LDA gives TiGeO4 in Cmmm (on the lattice of SnGeO4) a calculated minimum direct band gap of 0.732 eV.
PBEsol0 gives Ge2 Sb1 Sc1 Te5 in P3m1 (-0.5% (0001) biaxial strain) a calculated minimum direct band gap of 1.278 eV.
PBEsol gives δ′-NbN a lowest zone-center optical phonon frequency (negative if imaginary) of 176.2 cm⁻¹.
PET-OMat-S (machine-learned potential) gives GeSi7 in Pm a Hill shear modulus of 59.74 GPa, a Hill Young's modulus E$_H$ of 144.3 GPa, a Poisson's ratio (Hill) of 0.207, a Vickers hardness predicted by an empirical model of 9.021 GPa, a polycrystalline longitudinal sound velocity of 7.754 km/s and a v$_t$ (polycrystal) of 4.712 km/s.
PW91 gives Pb1 Sc2 in P6$_3$/mmc (remark: doubtful: it includes the strain energy of another functional's geometry) a ΔE$_f$ of -0.34 eV/atom.
MS2 predicts that a sheet of CdSe has an ionization energy of 5.17 eV.
rVV10 gives Al2 Hf1 O6 Pb1 in I$\bar{4}$2m a volume of 10.7 Å³ per atom.
LDA predicts that S3 Se5 Sn4 in Cm (Cm chemical order, 46% hetero-pairs) (remark: doubtful: it includes the strain energy of another functional's geometry) has a ΔE$_f$ of -0.41 eV/atom.
r²SCAN gives Pb5 S1 Se4 in Immm (+3.6% strain along [001], no Poisson relaxation) an electron band mass of 0.16 m0.
rev-vdW-DF2 gives GeBi2Te4 in R-3m an electron band mass of 0.12 m0.
rSCAN predicts that Sn3C6Si in R3m has a DOS near E$_F$ (about ±0.2 eV) of 0.173 states/eV per atom.
AM05 predicts that Ti2NbCu3 in P3m1 (at 15 GPa) (remark: doubtful: the k-mesh, or the interpolation on it, may be too coarse) has a DOS near E$_F$ (about ±0.2 eV) of 0.943 states/eV per atom.
PBE+D3 predicts that O4 Sn1 Te1 in Cmmm has an electron band mass of 0.42 m0.
SevenNet-0 (machine-learned potential) predicts that Th2Zn in I4/mcm has a lowest zone-center optical phonon frequency (negative if imaginary) of 50.02 cm⁻¹.
mBJ gives Al1 As3 Ga3 Sb1 in Cm a calculated minimum direct band gap of 1.182 eV.
PBEsol predicts that C1 Hf1 N1 Nb1 in R3m has a volume of 11.3 Å³ per atom.
PBEsol predicts that Br1 Ca2 Cl5 Cs2 in Cmmm has an electron band mass of 0.37 m0.
PBEsol predicts that Sb1 Sn1 Sr1 in R3 has a volume of 34.5 Å³ per atom.
PBEsol gives In2 Se4 Zn1 in Aem2 (-2.4% (001) biaxial strain) a strain energy of 5.481 meV atom⁻¹ and a mean biaxial stress (tension positive) of -1.404 GPa.
SevenNet-l3i5 (machine-learned potential) gives Sc5Al2P7 in C2/m a B$_0$ of 99 GPa.
vdW-DF2 gives Bi4 Br1 Cl3 O4 in Amm2 (-3% (001) biaxial strain) an electron band mass of 0.39 m0.
PBE+D3(BJ) gives Re1 Se4 Ti1 in P$\bar{6}$m2 a volume of 20.3 Å³ per atom.
PBE gives Li2 Nb1 O6 Ta1 in P4/m an a-axis lattice constant of 5.420 Å, a unit cell dimension c of 3.940 Å, a crystal density of 5.506 g cm⁻³, an average nearest-neighbour interatomic distance of 2.064 Å, a shortest Ta nearest-neighbour distance of 1.970 Å and a d$_{max}$ from Ta to its first coordination shell of 1.995 Å.
PET-MAD-S 1.6 (machine-learned potential) predicts that Y in Im$\bar{3}$m (under 6 GPa) has a volume of 29.0 Å³ per atom. Measurements on Y (P63/mmc) at ambient pressure find a volume of 33.18 Å³/atom (diffraction).
rev-vdW-DF2 predicts that Sn2Ge2SSe3 in Pm (+1.6% biaxial strain in the (001) plane) has a volume of 25.4 Å³ per atom.
PBE predicts that C3 Si2 W1 in P3m1 has a calculated bandgap energy of 0.00 eV.
PBEsol predicts that Al3 As1 N1 Sb1 in P3m1 has a lowest zone-center optical phonon frequency (negative if imaginary) of 41.40 cm⁻¹.
MACE-MPA-0 (machine-learned potential) predicts that SrCaCd4Sb4 in P-3m1 (+1% biaxial strain in the (0001) plane) has a volume of 30.9 Å³ per atom.
PBEsol gives F6 Rb2 Si1 in Fm$\bar{3}$m (uniaxially strained by -1% along [111]) (remark: without LO-TO splitting) an ω$_{max}$(Γ) of 714 cm⁻¹. When unstrained F6 Rb2 Si1 (Fm-3m) is measured, the highest zone-centre phonon is 732 cm⁻¹ (powder, infrared absorption in Nujol mull).
PBEsol gives Mg1 O1 in P6$_3$/mmc a volume of 17.9 Å³ per atom. Experiment gives Mg1 O1 (Fm-3m) a volume of 9.35 Å³/atom (300 K, diffraction).
PBEsol gives Au1 Ni5 Sn2 in Amm2 (under 5 GPa) a DOS near E$_F$ (about ±0.2 eV) of 0.567 states/eV per atom.
HSE06@PBE predicts that Ge1 Hf3 O8 in P$\bar{4}$m2 has a calculated bandgap energy of 6.13 eV.